With MACE-MPA-0 (machine-learned potential), we obtain for BaSrMg4 (F-43m, cubic) a volume of 32.8 Å³/atom.
Calculations on V8Au (I4/mmm, tetragonal) (-2% equibiaxial strain in (001)) with HSE12 yield a volume of 13.2 Å³/atom.
Calculations on YZnGa3 (I4mm) with DFT-PBEsol yield a volume of 18.1 Å³/atom.
Calculations on manganese aluminum boride MAB phase (Cmmm, orthorhombic) (uniaxial [100] strain of +1%) with PET-OMat-S (machine-learned potential) yield a volume of 9.1 Å³/atom. In the lab, unstrained Mn2AlB2 (Cmmm) shows a volume of 9.35 Å³/atom (diffraction).
Calculations on BaCaZnBi2 (Cmc21, orthorhombic) (+0.5% equibiaxial strain in (001)) with DFT-r2SCAN yield a volume of 33.6 Å³/atom.
Calculations on InAlGaP2Sb (Cm, monoclinic) with PET-OMat-S (machine-learned potential) yield a volume of 25.6 Å³/atom.
With DFT-r2SCAN, we obtain for Ag2SrSnCl6 (R3, rhombohedral) a volume of 27.7 Å³/atom.
Calculations on AuBiS2 (R-3m, rhombohedral) (+1.5% equibiaxial strain in (0001)) with DFT (LDA) yield a volume of 28.0 Å³/atom.
With DFT-HSE06, we obtain for CrAl (Pm-3m) (remark: not the ground state) a volume of 14.1 Å³/atom.
With DFT-r2SCAN, we obtain for face-centered cubic aluminum a volume of 15.9 Å³/atom. As measured, Al (Fm-3m) has a volume of 16.60 Å³/atom (diffraction).
Calculations on Cd4HgSeTe4 (I-4) (-2.4% uniaxial strain along [110]) with DFT-PBEsol yield a volume of 32.7 Å³/atom.
With DFT-HSE06, we obtain for Al2S2Te (I41md, tetragonal) a volume of 25.8 Å³/atom.